At the PBEsol level, Au2InBi2 (P2_1/m, No. 11) (+1.6% (100) biaxial strain) shows an εzz (z normal to the (100) plane) of -1.906 %.
At the EAM (force field) level, PtCoAl (P-62m, No. 189) shows a Hill shear modulus of 14.38 GPa, a Young's modulus E in the Hill approximation of 41.80 GPa, an E − E(C2/m) of 267.9 meV per atom, a Voigt-Reuss-Hill Poisson ratio ν_VRH of 0.454, a polycrystalline longitudinal elastic wave velocity vl of 3.903 km/s and a speed of sound (shear waves, polycrystal) of 1.136 km/s.
According to MACE-MPA-0 (machine-learned potential), WMoP2Sb2 (Cm) (+1.2% biaxial strain in the (001) plane) has a cell volume per atom of 18.0 A^3/atom.
According to r²SCAN, HfMo2CrN4 (P3m1, No. 156) has a reflectance at 589 nm of 62.10 %, an index of refraction n for 589 nm light of 2.284, an optical extinction coefficient at a wavelength of 589 nm of 3.650, an index of refraction n for 193 nm light of 2.339 and an optical extinction coefficient at a wavelength of 193 nm of 1.700.
At the optB88-vdW level, Sc4Po3Te (Pm-3m) shows a cell volume per atom of 27.7 A^3/atom.
According to v2-sregTM, Y5P4Sb (R-3m, No. 166) (ε_biax = -4.5% in the (10-10) plane, all other strains zero) has a calculated band-gap energy of 0.00 eV.
According to HSE06, Ni9ZnSn2 (P4/mmm) (remark: doubtful) has a cell volume per atom of 12.4 A^3/atom.
At the PBEsol level, H8N2ClF (F-43m, No. 216) (external pressure of 2.5 GPa) (remark: doubtful: two programs disagree under PBEsol) shows a directionally averaged hole effective mass (harmonic mean) of 1.406 m0.
According to r2SCAN+D4, SbCl5 (P63/mmc) (remark: doubtful) has a directionally averaged hole effective mass (harmonic mean) of 3.945 m0.
At the MS-B86bl level, CaRh2Sn7 (I4/mmm, No. 139) (remark: doubtful: it includes the strain energy of another functional's geometry) shows a formation energy from the elements of -0.43 eV atom⁻¹.
According to r²SCAN, lithium disulfide (P6_3/mmc, No. 194) has a cell volume per atom of 16.3 A^3/atom.
At the optB88-vdW level, δ-WN (P-6m2) (+4.5% uniaxial strain along [0001]) shows a DOS near EF (about ±0.2 eV) of 0.560 states/eV per atom, an average vF of 6.786 10⁵ m/s, an E(ε) − E(0) of 31.11 meV per atom and a uniaxial stress σ (positive in tension) of 22.60 GPa.
According to r²SCAN, Ru2As3P (Pm, No. 6) has a calculated band-gap energy of 0.47 eV.
According to HSE06, Co5Pt4Ni (Pmmm, No. 47) has a calculated band-gap energy of 0.00 eV.
According to r²SCAN, IrPtAg2Al4 (P4mm, No. 99) (+3% axial strain in the [100] direction) has a unit-cell edge length c of 13.89 Å, a ρ of 9.732 g/cm³, a ⟨dNN⟩ of 2.677 Å, a d_min(Al–first shell) of 2.581 Å, a longest Al–X distance (X = first-shell neighbor) of 3.092 Å and an avg. transverse strain εT of -1.340 %.
At the LDA level, CsCl-type cadmium telluride shows a DOS near EF (about ±0.2 eV) of 0.785 states/eV per atom and an average vF of 7.230 10⁵ m/s.
At the HSEsol level, Mo2ReSnS8 (Amm2, No. 38) (remark: doubtful: it includes the strain energy of another functional's geometry) shows a configurational energy relative to the ordered Pmm2 structure containing 57% unlike pairs of -8.946 meV per atom.
According to LDA, Li7NbO6 (R3, No. 146) (+2% (11-20) biaxial strain) (remark: doubtful) has a me* of 2.59 m0.
According to HSE06, RhPdAs (P4/nmm, No. 129) (-0.8% axial strain in the [100] direction) has a DOS near EF (about ±0.2 eV) of 0.127 states/eV per atom, an E(ε) − E(0) of 0.471 meV per atom and a uniaxial stress σ (positive in tension) of -1.135 GPa.
At the LDA level, Zr2SSe3 (Cm, No. 8) shows a DOS near EF (about ±0.2 eV) of 0.449 states/eV per atom.
At the HSE06+D3(BJ) level, AsSe (P21/c) (-2% uniaxial strain along [010]) shows a calculated band-gap energy of 1.78 eV. In the lab, unstrained AsSe (amorphous) shows an optical gap of 2.0 eV (approximate).
According to WC, Ni2Cu4SnSb7 (Pm, No. 6) has a DOS near EF (about ±0.4 eV) of 0.434 states/eV per atom.
According to r²SCAN, PdPt2NiGe2 (P3m1, No. 156) (-1.5% axial strain in the [1-100] direction) has a cell volume per atom of 15.0 A^3/atom.
According to r²SCAN, L10 NiFe (sheared by +3.38% between the [100] and [001] axes) has a calculated band-gap energy of 0.00 eV.
At the PET-MAD-S 1.6 (machine-learned potential) level, copper cadmium germanium sulfide (P1, No. 1) shows a Hill shear modulus of 26.41 GPa, a Young's modulus E in the Hill approximation of 70.44 GPa, a highest Gamma-point phonon wavenumber of the calculated cell of 366.0 cm-1, an energy relative to the I-42m ordering of 19.16 meV per atom, a Voigt-Reuss-Hill Poisson ratio ν_VRH of 0.333 and a polycrystalline longitudinal elastic wave velocity vl of 4.784 km/s.
At the r²SCAN level, W3Mo2 (Fmmm, No. 69) (-0.75% axial strain in the [001] direction) shows a cell volume per atom of 15.8 A^3/atom.
At the HSE06 level, B5AlN4P2 (R3, No. 146) (-1% (0001) biaxial strain) shows a cell length a of 4.884 Å, a unit-cell edge length c of 15.19 Å, a ρ of 3.159 g/cm³, a ⟨dNN⟩ of 1.607 Å, a d_min(B–first shell) of 1.461 Å and a longest B–X distance (X = first-shell neighbor) of 1.702 Å.
According to evGW0@r2SCAN, hafnium germanate (I-4m2, No. 119) has a calculated band-gap energy of 5.55 eV.
According to MACE-MPA-0+D3(BJ) (machine-learned potential), bismuth(III) sulfide (P31c, No. 159) (remark: doubtful) has a cell volume per atom of 24.5 A^3/atom. In experiments on Bi2S3 (Pnma), the volume is 25.11 Å³/atom (diffraction).
According to GAM, NbNi5 (C2/m, No. 12) has a DOS near EF (about ±0.2 eV) of 0.849 states/eV per atom.
According to PET-OMat-S (machine-learned potential), K2CeF6 (P-62m) has a bulk modulus K of 43 GPa.
At the bond-order (force field) level, Cd3Zn2Te5 (Cm, No. 8) shows a cell volume per atom of 31.2 A^3/atom.